DFT results

Formula & Space group & System & Method & Remark & Result & experimental value \\
\hline
SrW2O6 & P-31m & in the CaW2O6 lattice & HSE06 & - & calculated Eg 0.00 eV & - \\
CaIn2CdCl6 & R3 & - & PBEsol & doubtful & conduction-band effective mass 1.03 m_0 & - \\
Mo2RhPt & Cmmm & +2.25% shear, axes [100] and [010] & PBEsol & - & calculated Eg 0.00 eV & - \\
TaMnNi5Rh & Pmmm & under uniaxial strain of -0.8% in the [010] direction & LDA & - & magnetic moment 0.50 μB per atom & - \\
TlHgSbBr6 & P312 & - & DD-r2SCANH & - & calculated Eg (direct) 3.468 eV & - \\
Ag2ZnSnS4 & P2 & - & PET-OMat-S (machine-learned potential) & - & volume 24.0 Å^3/atom & - \\
Al7As4Sb3 & R3 & under uniaxial strain of +0.8% in the [0001] direction & PBEsol & - & conduction-band effective mass 0.32 m_0 & - \\
inverse Heusler Mn2CoSi & F-43m & - & MACE-MPA-0 (machine-learned potential) & - & enthalpy of formation -0.40 eV/atom & - \\
Al2PbZrO6 & R3 & R3 ordering, 100% unlike pairs & DD-r2SCANH & - & calculated Eg 4.89 eV & - \\
TiSSe & Pc & - & r2SCAN & - & density 3.188 g/cc; ⟨dNN⟩ 2.312 Å; lattice constant a 6.516 Å; b-axis lattice constant 8.032 Å; lattice parameter c 6.528 Å; cell angle beta (conventional cell) 104.3 degrees & - \\
HfBi & P2_13 & - & HSE06 & without LO-TO splitting & ω_max(Γ) 158 1/cm & - \\
SiC & P3m1 & under uniaxial strain of -2% in the [1-100] direction & GFN1-xTB (tight binding) & - & volume 11.2 Å^3/atom & unstrained SiC (27-layer polytype, R3m): volume = 10.34 Å³/atom (diffraction) \\
LaNiSb & P6_3/mmc & under biaxial strain of +1.2% in the (10-10) plane & PET-OMat-S (machine-learned potential) & - & volume 24.1 Å^3/atom & - \\
Ta3SBr7 & Cm & +3% uniaxial strain along [010] & rev-vdW-DF2 & - & optical transition energy (median) 4.357 eV; energy difference ΔE with respect to the unstrained lattice 6.099 meV/atom; axial stress under uniaxial loading (tensile positive) 2.611 GPa & - \\
TlCdCrBr6 & P312 & in the TlCdCrCl6 lattice & vdW-DF2 & - & highest spin moment of any atom 2.808 μ_B & - \\
TiMoNiGa5 & Pmm2 & - & PET-OMat-S (machine-learned potential) & - & GH 65.17 GPa; Young's modulus (Voigt–Reuss–Hill average) 165.6 GPa; Poisson's ratio νH in the Hill approximation 0.271; polycrystalline longitudinal sound velocity 5.205 km s⁻¹; aggregate shear-wave velocity VS 2.918 km s⁻¹; elastic Debye temperature θD 392.5 K & - \\
CdTaNi2 & P4/mmm & - & r2SCAN & - & average DOS within approximately ±0.2 eV of the Fermi level 0.434 states/eV per atom; mean carrier speed at the Fermi energy 4.618 10⁵ m/s & - \\
In5GaP6 & P3m1 & - & PBEsol & - & volume 24.5 Å^3/atom & - \\
Ba6InBiSb & P-6 & - & SevenNet-0 (machine-learned potential) & - & incompressibility 20 GPa & - \\
indium β-alumina (InAl11O17) & - & under biaxial strain of -1% in the (10-10) plane & HSE06 & - & calculated Eg 4.76 eV & - \\
LiBSe2 & I-42d & uniaxial strain ∥ [001]: -1.5%, transverse dimensions constant & PBEsol & - & conduction-band effective mass 0.39 m_0 & - \\
Cu2HgSnTe4 & Fmm2 & - & BLYP & - & volume 33.3 Å^3/atom & - \\
ordered Cd0.25Zn0.75Se & I-42m & - & PBEsol & - & volume 23.7 Å^3/atom & - \\
La2Ti2HfZrPt4 & C222 & - & HSEsol+SOC & - & calculated Eg 0.00 eV & - \\